DFT results

Compound  Symmetry  System  Functional  Calculated energy gap [eV]  expt.
magnesium mercury cadmium sulfide (MgHgCdS3)  Imm2  constrained to the MgHgZnS3 lattice  DFT-HSE06  2.24  -
ordered Ga0.25Al0.25In0.5Sb0.25As0.75  Pmm2  -  optB88-vdW  0.00  -
ZrAgIn2  P4/mmm  -  WC  0.00  -
ordered Ge0.5Si0.5O2  Cmmm  at a pressure of 8 GPa  DFT-r2SCAN  4.35  -
intermetallic MgPtPdSn  F-43m  constrained to the MgPtPdAl lattice  HSEsol  0.00  -
ordered In0.5Ga0.5Sb0.25As0.75  P3m1  -  SOGGA  0.00  -
wurtzite SZn  P6_3mc  +2.25% [1-100] uniaxial strain  DFT-r2SCAN  2.70  unstrained SZn (2H, P63mc): band gap 3.91 eV (2 K, gap at Gamma)
A15 Fe  Pm-3n  (001) in-plane biaxial strain of +1.2%  DFT-PBEsol  0.00  unstrained Fe (Im-3m): band gap 0 eV (a metal, no gap)
Cd5S4SnTe2  P3m1  constrained to the Cd5ZnS4Te2 lattice  DFT-PBEsol  0.16  -
Li2TeS3  Cc  -  DFT-PBEsol  1.34  Li2TeS3 (P21/c): optical gap 1.95 eV (at an unstated temperature, from the optical absorption spectrum)
Cl3H4NPb  R3  at a pressure of 4 GPa  DFT (LDA)  2.22  -
SeTe2Ti3  R32  -  DFT-PBEsol  0.00  -
Ti6GeSi2  P-62m  -  HSEsol  0.00  -
zinc indium lead chloride (ZnIn2PbCl6)  R3  -  DFT-HSE06  3.54  -
GeSi5Ta2W  C2  -  OFR2  0.00  -
N2Si  Pa-3  [110] axis strained by +1.5%, remaining dimensions unchanged  DFT-HSE06  6.55  -
lead silicide (Pb3Si5)  I-42m  -  DFT (LDA)  0.00  -
ordered FrAu3Se1.5S0.5  Cm  -  DFT-HSE06  2.51  -
yttrium zirconium lead antimonide (Y2Zr2PbSb)  Imma  -  GAM  0.00  -
tin zinc oxide (Sn3ZnO4)  Amm2  (001) in-plane biaxial strain of -2%  HSE06+D3  1.12  -
AsRhSe  P2_13  (111) in-plane biaxial strain of -1.5%  MN12-SX  1.81  -
BrFrI2Rb2  Cm  -  DFT-HSE06  4.65  -
intermetallic PtZn2Ga  P4/mmm  -  DFT-r2SCAN  0.00  -
Cr3Rb3SSe5  Cm  -  DFT-HSE06  1.76  -
W5Mo4  I4/mmm  -3% biaxial strain in the (100) plane  DFT (LDA)  0.00  -
scandium silver selenide (ScAgSe2)  R3m  +3% [0001] uniaxial strain  r²SCAN+D3(BJ)-ATM  1.10  -
COTa2  P3m1  constrained to the Ta2CN lattice  HSE03  0.00  -
yttrium scandium indium nitride (YSc3InN5)  Imm2  -  DFT-PBEsol  0.48  -
TaAu  P4/nmm  on the lattice of TaPt  MS-PBEl  0.00  -
RbSnInBr4Cl2  C2  -  DFT-HSE06  3.16  -
lanthanum aluminum telluride (La2Al2Te)  R-3m  -  DFT-HSE06  0.00  -
magnesium tin oxide (MgSnO3)  P2_1/m  [010] axis strained by -2.4%, remaining dimensions unchanged  DFT-HSE06  4.36  MgSnO3 (phase not stated): optical gap 3.38 eV (film, direct allowed, spray-deposited from 1:1 Mg:Sn solution, annealed at 500 C, Tauc plot)